{"formula": "Ca2H3Br", "sg": "P-3m1", "xc": "HSE", "lattice parameter along the a axis [Å]": 3.903, "lattice parameter c [Å]": 6.877, "experiment": "a = 3.914, c = 6.97 Å (cell quoted from ICSD entry 420928)"}
{"formula": "SrCaSn2O6", "sg": "Pmn21", "case": "Na_Ca defect, 1 in 4", "xc": "r²SCAN", "lattice parameter along the a axis [Å]": 8.003, "unit-cell parameter b [Å]": 5.706, "lattice parameter c [Å]": 5.633, "average bond length at the dopant site (8 nearest neighbors) [Å]": 2.669, "relative variation of the volume per atom [%]": 0.161}
{"formula": "Hf3AlC", "sg": "Cmcm", "case": "S_C defect, 1 in 6", "xc": "r²SCAN", "lattice parameter along the a axis [Å]": 3.379, "unit-cell parameter b [Å]": 11.47, "lattice parameter c [Å]": 9.052, "average bond length at the dopant site (6 nearest neighbors) [Å]": 2.438, "relative variation of the volume per atom [%]": 1.869}
{"formula": "Zr4InGe", "sg": "P4/mcc", "xc": "r²SCAN", "lattice parameter along the a axis [Å]": 6.788, "lattice parameter c [Å]": 5.592}
{"formula": "MnP-type WP", "sg": "Pnma", "xc": "r²SCAN", "lattice parameter along the a axis [Å]": 5.734, "unit-cell parameter b [Å]": 3.266, "lattice parameter c [Å]": 6.210, "experiment": "a = 5.717, b = 3.238, c = 6.219 Å (diffraction, on the paper's own axes)"}
{"formula": "alpha-TeVO4", "sg": "P21/c", "case": "Ta substituting for V, 1 in 8", "xc": "HSE", "lattice parameter along the a axis [Å]": 5.141, "unit-cell parameter b [Å]": 5.005, "lattice parameter c [Å]": 12.69, "average bond length at the dopant site (6 nearest neighbors) [Å]": 1.994, "relative variation of the volume per atom [%]": 1.732}
{"formula": "tetragonal palladium monosulfide", "case": "Sc_Pd defect (site 3 of 3), 1 in 16", "xc": "r²SCAN", "lattice parameter along the a axis [Å]": 6.499, "lattice parameter c [Å]": 6.680, "average bond length at the dopant site (4 nearest neighbors) [Å]": 2.544, "relative variation of the volume per atom [%]": 1.433}
{"formula": "WAl", "case": "(001) film, about 12 Å thick ({100} on the underlying cubic axes)", "xc": "GGA-PBEsol", "lattice parameter along the a axis [Å]": 3.239, "mean nearest-neighbor separation [Å]": 2.689, "thickness between the outermost atoms [Å]": 9.977}
{"formula": "W2Cr", "case": "(101)-oriented film, about 12 Å thick ({310} on the underlying cubic axes)", "xc": "GGA-PBEsol", "lattice parameter along the a axis [Å]": 3.057, "unit-cell parameter b [Å]": 9.650, "mean nearest-neighbor separation [Å]": 2.539, "thickness between the outermost atoms [Å]": 10.32}
{"formula": "Sc4Se3Te3", "sg": "C2/m", "xc": "HSE06+D3", "lattice parameter along the a axis [Å]": 6.892, "unit-cell parameter b [Å]": 3.985, "lattice parameter c [Å]": 19.99, "crystallographic density D_x [g/cm3]": 4.869, "mean nearest-neighbor separation [Å]": 2.757, "average distance from Te to its 3 nearest neighbors [Å]": 2.882}
{"formula": "beta-ZnP2", "sg": "P21/c", "xc": "r²SCAN", "lattice parameter along the a axis [Å]": 8.804, "unit-cell parameter b [Å]": 7.268, "lattice parameter c [Å]": 7.539, "angle between the a and c axes of the conventional cell [degrees]": 102.4, "experiment": "a = 8.863, b = 7.288, c = 7.56 Å (on the paper's own axes)"}
{"formula": "Sc2Se", "sg": "Pnma", "xc": "r²SCAN", "lattice parameter along the a axis [Å]": 7.270, "unit-cell parameter b [Å]": 3.569, "lattice parameter c [Å]": 9.465, "crystallographic density D_x [g/cm3]": 4.568, "mean nearest-neighbor separation [Å]": 2.751, "shortest nearest-neighbor distance [Å]": 2.742}